Simulation summary

rSCAN predicts that Co3NiSn4 [R3] has a mean density of states in a window of roughly ±0.2 eV centred on E_F of 0.462 states/eV per atom. DFT-PBE gives CrMnB8 [P2/m] a formation energy per atom of -0.30 eV/atom. PBE0@PBE gives monoclinic SnGeSi10 [Cm, #8] (+2.4% (001) biaxial strain) a computed minimum direct energy gap of 1.539 eV. PW91 predicts that rhombohedral Nb4MoN5 [R-3m, #166] (pressurized to 20 GPa) (remark: doubtful) has a mean density of states in a window of roughly ±0.2 eV centred on E_F of 0.457 states/eV per atom. DFT-PBEsol gives FeCoO2 [P4/mmm] (+0.75% biaxial strain in the (001) plane) (remark: not the ground state) an ε_zz (z normal to the (001) plane) of -0.755 %. PET-MAD-S 1.6 (machine-learned potential) gives monoclinic Ti2WMoSi4 [Pm, #6] (+2% (001) biaxial strain) (remark: doubtful: it relaxed to a cell whose proportions differ from the given one's by over 8%) a strain energy per atom of 11.17 meV atom⁻¹ and an average in-plane stress (σ_xx + σ_yy)/2 (tensile > 0) of 5.959 GPa. vdW-DF gives Sn2Si [Imma] (+0.5% uniaxial strain along [010]) a mean density of states in a window of roughly ±0.2 eV centred on E_F of 0.112 states/eV per atom, a strain energy per atom of 0.148 meV atom⁻¹ and a uniaxial tensile stress (negative in compression) of 0.284 GPa. DFT-HSE06 predicts that tetragonal manganese(II,III) oxide [I4_1/amd, #141] (-1% (100) biaxial strain) (remark: not the ground state) has a largest on-site spin moment of 3.986 μ_B. Measurements on unstrained Mn3O4 (hausmannite, I41/amd) find an ordered moment of 3.78 μB (for Mn, 29 K, tetrahedral A site). PBE+D3(BJ) predicts that hexagonal bismuth tellurochloride [P6_3mc, #186] (+1.6% (0001) biaxial strain) has a cell length a of 4.310 Å, a c-axis length of 12.23 Å, a ρ of 6.283 g/cm³, a mean nearest-neighbour (NN) spacing of 2.999 Å, a shortest bond length from Bi to its first coordination sphere of 2.983 Å and a d_max from Bi to its first coordination shell of 3.031 Å. Experiment gives unstrained BiTeCl (P63mc) a = 4.241 Å. PET-OMat-S (machine-learned potential) predicts that CdZnO2 [P3m1] (-1.5% uniaxial strain along [0001]) has a strain energy per atom of 1.121 meV atom⁻¹ and a uniaxial tensile stress (negative in compression) of -1.540 GPa. DFT-PBEsol gives a nanosheet of SnSb2Te4 an E_vac − E_VBM of 4.85 eV. DFT-PBE gives Co [Fm-3m] a cell volume per atom of 11.0 Å3/atom. Experimentally, Co (Fm-3m) has a volume of 11.13 Å³/atom (diffraction). DFT-PBE gives monoclinic Cd2ZnTe3 [Cm, #8] an electron effective mass m* of 0.06 m0. rev-vdW-DF2 predicts that Mg3Cu2O4Cl2 [I4/mmm] has a computed band gap E_g of 0.00 eV. DFT (LDA) gives monoclinic Ga5Al3As4Sb4 [Cm, #8] a cell length a of 28.10 Å, a b-axis length of 4.126 Å, a c-axis length of 7.147 Å, a ρ of 5.040 g/cm³, a mean nearest-neighbour (NN) spacing of 2.495 Å and an angle β between the conventional lattice vectors a and c of 104.7 °. HSE06@PBE gives tetragonal AgZn2InTe4 [I-42m, #121] a computed band gap E_g of 1.42 eV. DFT-PBE predicts that a sheet of ReMoO6 (on the lattice of WMoO6) (remark: doubtful) has a vacuum work function of 6.07 eV. MACE-MPA-0 (machine-learned potential) predicts that rhombohedral NiFe [R-3m, #166] has a cell volume per atom of 11.4 Å3/atom. In the lab, NiFe (P4/mmm) shows a volume of 11.49 Å³/atom (diffraction). PET-OMat-S (machine-learned potential) predicts that orthorhombic CsAu2I3 [Cmcm, #63] has a formation energy per atom of -0.62 eV/atom. PET-OMat-S (machine-learned potential) gives WSiC2 [P63mc] (-1% biaxial strain in the (11-20) plane) a cell volume per atom of 11.6 Å3/atom. PET-OMat-S (machine-learned potential) gives trigonal Ga3PAs2 [P3m1, #156] a modulus of rigidity (Hill average) of 40.92 GPa, a Young's modulus (Voigt–Reuss–Hill average) of 101.1 GPa, an elastic constant C11 of 125.0 GPa, an elastic constant C12 of 36.77 GPa, an elastic constant C13 of 28.97 GPa and an elastic constant C33 of 134.9 GPa. DFT (LDA) gives CoSbO3 [P4mm] a largest on-site spin moment of 2.621 μ_B. TPSS gives α-PbO2-type magnesium hydride (+2% biaxial strain parallel to (001), zero out-of-plane strain) an electron effective mass m* of 0.43 m0. HSE06@PBE predicts that monoclinic yttrium tantalate [P2_1, #4] (+0.8% (001) biaxial strain) has a computed band gap E_g of 4.98 eV. Experiment gives unstrained YTaO4 (phase not stated) an optical gap of 5.0 eV (luminescence excitation spectrum).